{"formula": "Co3Ni11As4P3", "sg": "P-6, hexagonal", "xc": "DFT-PBE", "net moment [μB per atom]": 0.00}
{"formula": "Fe2Co3Pt3", "sg": "Fmmm, orthorhombic", "xc": "DFT-PBEsol", "net moment [μB per atom]": 1.48}
{"formula": "chromium difluoride", "sg": "P2_1/c, monoclinic", "case": "+2.25% uniaxial strain along [100], other dimensions held", "xc": "DFT-PBE", "net moment [μB per atom]": 1.33}
{"formula": "VWN2Se2", "sg": "P4/mmm, tetragonal", "xc": "r2SCAN+rVV10", "net moment [μB per atom]": 0.29}
{"formula": "Hf3Zr6W4Ni", "sg": "P6_3/mmc, hexagonal", "xc": "DFT-PBE", "net moment [μB per atom]": 0.00}
{"formula": "MnNbBr6", "sg": "P-31m, trigonal", "xc": "rev-vdW-DF2", "net moment [μB per atom]": 0.50}
{"formula": "KAgV2O6", "sg": "C2/c", "xc": "PBE+U", "net moment [μB per atom]": 0.00}
{"formula": "Ru3Ir2Co", "sg": "C2/m", "case": "-1% biaxial strain in the (100) plane", "xc": "DFT-PBEsol", "remark": "doubtful", "net moment [μB per atom]": 0.02}
{"formula": "FeCoNi", "sg": "Imm2, orthorhombic", "xc": "WC", "net moment [μB per atom]": 1.61, "expt.": "Fe0.333Co0.333Ni0.333 (alloy, Fm-3m): saturation moment per atom 1.702 μB (5 K, SQUID magnetometry)"}
{"formula": "Mn2Nb4Si5", "sg": "Ibam, orthorhombic", "xc": "DFT-PBE", "net moment [μB per atom]": 0.00}
{"formula": "CaRuO3", "sg": "I4/mcm", "xc": "DFT (r2SCAN)", "net moment [μB per atom]": 0.40}
{"formula": "ordered CuMnAs0.5Sb0.5", "sg": "P4mm, tetragonal", "xc": "DFT-PBE", "net moment [μB per atom]": 0.03}
{"formula": "CsCl-type iron rhodium", "xc": "DFT-PBEsol", "net moment [μB per atom]": 2.11, "expt.": "saturation moment per atom 1.85 μB (CsCl-type, polycrystal, 52.0 at.% Rh; high-temperature ferromagnetic phase, extrapolated to 0 K, magnetization)"}
{"formula": "Nb2RuCo", "sg": "P4/mmm, tetragonal", "xc": "vdW-DF-cx", "net moment [μB per atom]": 0.00}
{"formula": "EuAl4", "sg": "I4/mmm", "xc": "rev-vdW-DF2+U", "net moment [μB per atom]": 1.41, "expt.": "saturation moment per atom 1.36 μB (tetragonal BaAl4-type, single crystal, in a saturating field, 2 K, magnetisation versus field)"}
{"formula": "RuCo5", "sg": "C2/m, monoclinic", "xc": "DFT-PBEsol", "net moment [μB per atom]": 1.29}